DFT results

| compound | space group | system | method | remark | result | experiment |
|---|---|---|---|---|---|---|
| BeCdSn2P4 | I-4 | - | AMSET without the carriers' screening of phonons (r²SCAN's bands fitted to HSE06's, with spin-orbit coupling) | - | mobility of electrons at 600 K by AMSET 155 cm²/(V s); Seebeck coefficient with 10¹⁹ electrons per cm³ at 600 K by AMSET -308 μV/K; mobility of electrons at 600 K by AMSET along the second-best axis 186 cm²/(V s); rate at which polar phonons scatter electrons in the pure crystal at 600 K 33.3 per ps; share of polar phonons in the pure crystal's scattering of electrons at 600 K 92 %; conductivity with 10¹⁹ electrons per cm³ at 600 K by AMSET 164 S/cm | - |
| Bi8Te3 | R-3m | - | rev-vdW-DF2 | - | net magnetic moment 0.0 μB/atom | - |
| indium vanadium oxide In₂V₂O₇ | C2/m | - | r²SCAN+U+rVV10 | the magnetic order is undecided | largest atomic moment 0.85 μB; magnetisation 0.16 T; lead of parallel spins over the best other order 0.0 meV per magnetic atom | - |
| CdHgSeS | R3m | - | Slack's formula on r²SCAN's elastic constants | - | lattice thermal conductivity at 300 K by Slack's formula 1.11 W/(m K) | - |
| L10 AlMn | - | - | r2SCAN | - | largest atomic moment 3.16 μB; magnetisation 0.00 T; size of the spin polarisation at Fermi level 0.00 %; lead of parallel spins over the best other order -48 meV per magnetic atom | AlMn (phase not stated): saturation magnetisation = 0.73 T; AlMn (τ, P4/mmm): ordered moment = 1.94 μB (for Mn) |
| Ga₂Cu₂Te₃S(101) slab | C2 | - | r2SCAN | - | surface energy 0.4 J/m2 | - |
| Ti-Ir-Au compound Ti₆IrAu | Pm3̄ | (111) facet | r2SCAN | - | work function 3.5 eV | - |
| tetragonal NbDyO₄ | - | - | PBE0 | 4f levels left out | computed least direct gap 6.51 eV | NbDyO4 (monoclinic fergusonite, C2/c): band gap = 4.93 eV (powder, UV-vis diffuse reflectance) |
| magnesium zinc selenide Mg₃ZnSe₄ | Pmn2₁ | - | r²SCANh | - | formation energy -1.4 eV/atom | - |
| barium palladium platinum antimonide BaPdPtSb₂ | P4/nmm | elements: Pd and Pt | r2SCAN | - | energy of the cheapest swap of Pd and Pt 0.20 eV | - |
| K₃Se₂S | P6̄2m | - | strained cells' stresses (r²SCAN) | - | longitudinal modulus, as AMSET was given it 32 GPa | - |
| Sr₂SbH | P4/mmm | - | HSE06 | - | computed least direct gap 0.87 eV | - |
| Y-Mg-Ir compound YMgIr | Pnma | - | r2SCAN | - | shear modulus 40 GPa; Young's modulus 107 GPa | - |
| Ta-Ir compound Ta₈Ir | R3̄ | (101̄0) facet | r²SCAN+rVV10 | - | work function 4.8 eV | - |
| LaCrAsO6 | Cc | - | r²SCAN+U | - | free path beyond which half of the heat is carried at 300 K by the Boltzmann equation in r2SCAN+U 17.3 nm; share of the heat-carrying phonons' scattering that is by four-phonon collisions at 300 K by the Boltzmann equation in r2SCAN+U 4.7 % | - |
| strontium gallium tantalum oxide Sr₂GaTaO₆ | I4/m | - | G0W0 with the Bethe-Salpeter equation (from r²SCAN) | - | computed optical gap by G0W0 and the Bethe-Salpeter equation 5.43 eV; energy of the lowest direct exciton by G0W0 and the Bethe-Salpeter equation 5.43 eV; computed binding energy of the exciton that the optical gap counts 0.94 eV | - |